First-principles data

| crystal | symmetry | case | functional | remark | result | measured |
|---|---|---|---|---|---|---|
| YGa2AlP4 | Pm | - | PBEsol | - | formation enthalpy -0.5 eV/atom | - |
| monoclinic PtNiO$_4$ | C2/m | -1% biaxial strain in the (100) plane | rev-vdW-DF2 | - | average volume per atom 11 Å³/atom | - |
| monoclinic SnSi$_2$Ge$_3$ | Cc | -1.5% biaxial strain in the (001) plane | r2SCAN+rVV10 | - | calculated direct gap E$_g$,dir 1.025 eV | - |
| α-Si$_3$N$_4$ | - | - | PBEsol | - | average volume per atom 11 Å³/atom | volume = 10.49 Å³/atom (diffraction) |
| MoSSe | - | 2D sheet, +1.5% uniaxial strain in its plane, at right angles to a shortest lattice vector | HSE06@PBE | doubtful | IP 6.2 eV | - |
| monoclinic CaZrO$_3$ | Cm | - | MACE-MPA-0 (machine-learned potential) | without LO-TO splitting | highest-frequency Γ mode without LO–TO splitting 697 cm^-1 | - |
| Zn2SSe | R3m | - | PBEsol | - | electron effective mass m* 0.13 m_0 | - |
| hexagonal MnB$_2$ | P6/mmm | - | PBEsol | - | lattice parameter a 2.988 Å; lattice constant c 2.885 Å; ρ$_{calc}$ 5.700 g/cm3; mean NN distance 1.899 Å; shortest Mn nearest-neighbour distance 2.249 Å; largest Mn–ligand distance in the first coordination shell 2.249 Å | a = 3.009, c = 3.037 Å (hexagonal), density = 5.34 g/cm³ (hexagonal, theoretical density) |
| trigonal ordered K$_{1.5}$Na$_{0.5}$SO$_4$ | P$\bar{3}$m1 | at 10 GPa | PBEsol | - | calculated electronic band gap 6.5 eV | - |
| trigonal Al$_2$NP | P3m1 | -1.5% biaxial strain in the (10-10) plane | PBE | - | average volume per atom 15 Å³/atom | - |
| rhombohedral ordered Sc$_{0.75}$Al$_{0.25}$N | R$\bar{3}$m | +1.5% biaxial strain in the (10-10) plane | PET-MAD-S 1.6+D3(BJ) (machine-learned potential) | - | E$_{strain}$ 7.033 meV/atom; average in-plane normal stress (+ tensile, − compressive) 7.034 GPa | - |
| rock-salt SnS | Fm-3m | - | r2SCAN | - | VRH shear modulus G 33.44 GPa; VRH Young's modulus 84.46 GPa; C11 145.2 GPa; C12 16.50 GPa; C44 20.89 GPa; Voigt-Reuss-Hill Poisson ratio ν$_{VRH}$ 0.263 | SnS (Pnma): shear modulus = 23.1 GPa (at room temperature, from the speeds of sound, on a sintered polycrystal), Young's modulus = 39.6 GPa (ultrasonic pulse echo), Poisson's ratio = 0.37 (ultrasonic pulse echo) |
| trigonal GaAl$_2$N$_3$ | P$\bar{3}$m1 | +1.2% biaxial strain in the (10-10) plane | PBEsol | - | lattice constant c 7.202 Å; ρ$_{calc}$ 5.197 g/cm3; mean NN distance 2.037 Å; shortest Ga nearest-neighbour distance 2.083 Å; largest Ga–ligand distance in the first coordination shell 2.114 Å; lattice strain Δd/d$_0$ of the (10$\bar{1}$0) planes -0.486 % | - |
| β-Y$_2$Si$_2$O$_7$ | - | - | r2SCAN+D3(BJ) | - | calculated direct gap E$_g$,dir 5.481 eV | - |
| rhombohedral ordered Ge$_{0.75}$Si$_{0.25}$O$_2$ | R$\bar{3}$ | +1.2% biaxial strain in the (0001) plane | SevenNet-l3i5 (machine-learned potential) | - | E$_{strain}$ 3.979 meV/atom; average in-plane normal stress (+ tensile, − compressive) 6.062 GPa | - |
| AuGaSSe | - | sheet | PBE | - | DOS within ~0.2 eV of E$_F$ 0.570 states/eV per atom | - |
| cubic CoGe | F$\bar{4}$3m | - | PBEsol | - | average volume per atom 17 Å³/atom | - |
| Ba2YCu3O8 | P4/mmm | at 2 GPa | MACE-MPA-0 (machine-learned potential) | - | average volume per atom 13 Å³/atom | - |
| monoclinic ordered Mg$_{0.5}$Zn$_{0.5}$O | Cm | -0.75% biaxial strain in the (001) plane | LDA | - | average volume per atom 11 Å³/atom | - |
| MgSiP2 | P3m1 | - | PBE | - | formation enthalpy -0.2 eV/atom | - |
| W3TaS5Se3 | P3m1 | on the lattice of W3VS5Se3 | optB88-vdW | - | DOS within ~0.4 eV of E$_F$ 0.227 states/eV per atom | - |
| trigonal TaWMoS$_6$ | P3m1 | -0.75% biaxial strain in the (0001) plane | r2SCAN+D3(BJ) | - | DOS within ~0.2 eV of E$_F$ 0.251 states/eV per atom; E$_{strain}$ 1.895 meV/atom; average in-plane normal stress (+ tensile, − compressive) -2.262 GPa | - |
| rhombohedral ordered SnS$_{1.75}$Se$_{0.25}$ | R3m | - | HSE06 | - | calculated direct gap E$_g$,dir 1.742 eV | - |
| tetragonal ordered PbW$_{0.5}$Mo$_{0.5}$O$_4$ | I$\bar{4}$ | +1.5% biaxial strain in the (100) plane | PBE | doubtful | electron effective mass m* 1.20 m_0 | - |